| compound | symmetry | case | observed | functional | remark | result |
|---|---|---|---|---|---|---|
| Mg2STe | P4/mmm | pressurized to 4 GPa | - | DFT (PBE) | - | electron effective mass 0.26 electron masses |
| LaNiIn2 | Cmcm | - | - | DFT (PBE) | - | largest spin moment on one atom 0.000 μB |
| α-GeTe | - | +2% isotropic strain within the (0001) plane | - | DFT (PBE) | - | energy relative to the unstrained cell 5.930 meV/atom; mean in-plane stress, positive in tension 1.622 GPa |
| Cd4SiS6 | Cc | - | - | DFT (PBEsol) | - | electron effective mass 0.18 electron masses |
| Nb2O5 | Pbam | +0.75% biaxial strain in the (001) plane | - | DFT (PBE) | - | energy relative to the unstrained cell 0.412 meV/atom; mean in-plane stress, positive in tension 0.497 GPa |
| CaPb3 | Pm-3m | - | - | DFT (PBEsol) | - | lowest optical phonon at the zone centre (negative if imaginary) 42.22 cm⁻¹ |
| TmZrSb | I4/mmm | +3.6% strain applied along the [110] axis | - | DFT (PBEsol) | - | mean transverse strain -0.518 % |
| In2Ga4ScAlO12 | P1 | - | - | HSEsol | - | computed band gap 3.80 eV |
| TiMoN2 | Pmm2 | -1% isotropic strain within the (100) plane | - | DFT (PBEsol) | doubtful | density of states within about 0.2 eV of the Fermi level 0.070 states/eV per atom |
| InAlN2 | Pmn2_1 | pressurized to 4.5 GPa | - | DFT (PBE) | - | lattice constant a 3.291 Å; lattice constant b 5.857 Å; lattice constant c 5.277 Å; density 5.544 g/cm³; mean distance to the nearest neighbour 1.945 Å; shortest distance from In to its first shell of neighbours 2.123 Å |
| Ge3Si | R3m | - | - | DFT (PBE) | without LO-TO splitting | highest zone-center phonon 383 cm⁻¹ |
| Cu2SiP2Cl2 | Fmm2 | - | - | PET-OMAD-S (machine-learned potential) | doubtful: it includes the strain energy of another functional's geometry | formation energy -0.23 eV per atom |
| GeSnS2Se2 | P3m1 | - | - | r2SCAN meta-GGA | - | computed band gap 0.32 eV |
| NaBiS2 | P4/mmm | pressurized to 2 GPa | - | PW91 | - | volume 22.5 Å³ per atom |
| TlGaBi2 | P4/mmm | -1% isotropic strain within the (001) plane | - | DFT (PBEsol) | - | strain normal to the (001) plane 1.407 % |
| K2NiF4-type K2MnF4 | - | -1% isotropic strain within the (001) plane | - | DFT (PBEsol) | - | volume 16.0 Å³ per atom |
| Sn3Se4S2 | - | two-dimensional (2D) nanosheet, uniaxial ΔL/L_0 = -1% along the in-plane direction orthogonal to a shortest lattice vector | - | r2SCAN meta-GGA | - | lattice constant a 6.563 Å; lattice constant b 11.23 Å; mean distance to the nearest neighbour 2.632 Å; height between the outermost atoms 3.191 Å; shortest distance from S to its first shell of neighbours 2.575 Å; longest distance from S to its first shell of neighbours 2.609 Å |
| SrFeCO2 | P4/mmm | -3% strain applied along the [001] axis | - | DFT (PBEsol) | - | volume 11.3 Å³ per atom |
| Ga3Al3As5Sb | P3m1 | -1% biaxial strain in the (0001) plane | - | GFN1-xTB (tight binding) | without LO-TO splitting | highest zone-center phonon 354 cm⁻¹ |
| Cd3ZnS3Se | R3m | (10-10) plane strained biaxially by +2.4%, remaining dimensions unchanged | - | Stillinger-Weber (force field) | - | lowest optical phonon at the zone centre (negative if imaginary) 116.3 cm⁻¹ |
| vacancy-ordered double perovskite K2PtBr6 | Fm-3m | - | highest zone-centre phonon = 251 cm⁻¹ (cubic, powder, infrared and INS) | DFT (PBE) | without LO-TO splitting | highest zone-center phonon 225 cm⁻¹ |
| ZnPbCl6 | R-3 | - | - | DFT (PBE) | - | bulk modulus 20 GPa |
| CuZnH4 | Cmmm | - | - | RPBE | - | computed band gap 0.00 eV |
| NiPt | R-3m | +2% isotropic strain within the (0001) plane | unstrained Ni0.5Pt0.5 (alloy, Fm-3m): ordered moment = 0.28 μB (for Ni, magnetic diffuse neutron scattering) | SCAN | - | density of states within about 0.2 eV of the Fermi level 0.426 states/eV per atom; mean Fermi velocity 6.895 10⁵ m/s; spin polarisation near the Fermi level -16.32 %; largest spin moment on one atom 1.088 μB |
| KAgPbN2 | P-4m2 | - | - | DFT (PBE) | - | density 5.446 g/cm³; mean distance to the nearest neighbour 2.506 Å; mean distance from the Ag site to its 4 nearest neighbours 2.373 Å |
| La2LuAlO6 | Pm | - | - | r2SCAN meta-GGA | doubtful | hole mass (harmonic mean over directions) 2.253 m_e |
| ScIn2GaO6 | R3 | - | - | DFT (PBE) | without LO-TO splitting | highest zone-center phonon 597 cm⁻¹ |
| PdSeS | P2_1/c | - | - | r2SCAN meta-GGA | doubtful: it includes the strain energy of another functional's geometry | formation energy -0.32 eV per atom |
| AuInSn3 | Cc | - | - | r2SCAN meta-GGA | - | lattice constant a 11.67 Å; lattice constant b 6.555 Å; lattice constant c 6.592 Å; density 8.798 g/cm³; mean distance to the nearest neighbour 2.874 Å; β of the conventional cell 90.63 ° |
| BeCd4Zn3Te8 | Pm | - | - | DFT-LDA | - | volume 29.0 Å³ per atom |
| KLiTe | P4/nmm | +1.5% biaxial strain in the (001) plane | - | GW (G0W0 from PBE) | - | computed band gap 3.91 eV |
| YSc4GaN6 | P4mm | -2% strain applied along the [001] axis | - | DFT-LDA | - | computed band gap 0.00 eV |